Computed values

Compound, Symmetry, Case, Theory, Theoretical bandgap [eV], measured
GaAsO4, P21/c, -, HSE06 hybrid DFT, 3.21, -
trigonal Ac₂GeF₂, #164, -, DD-r2SCANH with spin-orbit coupling, 1.01, -
Mg2CdP2, P-3m1, -, DD-r2SCANH with spin-orbit coupling, 1.36, -
orthorhombic BaZn₄As₂, #65, -, r2SCAN+rVV10, 0.00, -
rhombohedral germanium monoselenide, #160, -, rev-vdW-DF2, 0.44, "GeSe (orthorhombic, Pnma): band gap = 1.14 eV (single crystal)"
rhombohedral BaSbClF₆, #160, -, HSE06 hybrid DFT, 4.26, -
cubic Cs₂Sn₂O₃, #199, -, G0W0 with spin-orbit coupling, 2.81, -
hexagonal SrCuP, #194, -, HSE06 hybrid DFT, 0.35, -
orthorhombic Cs₂As₃, #69, -, r2SCAN+rVV10, 0.66, -
cubic Cs₂CaGeBr₆, #225, -, HSE06 hybrid DFT, 4.05, -
layered antiperovskite Na₄OI₂, -, -, HSE06 hybrid DFT, 3.74, -
monoclinic RbGaAl₂Te₅, #8, -, HSE06 hybrid DFT, 1.53, -
Li3TlBi2, P-3m1, -, r2SCAN meta-GGA, 0.00, -
orthorhombic Rb₂ZrO₃ (rubidium zirconate), #63, start: r²SCAN, GW (G0W0 from r2SCAN), 5.81, -
tetragonal ThNCl (thorium nitride chloride), #129, -, DD-r2SCANH with spin-orbit coupling, 4.10, band gap = 3.79 eV (UV-vis diffuse reflectance)
monoclinic Ba₃Mn₂Cd₄Sb₆, #12, -, HSE06 hybrid DFT, 0.92, -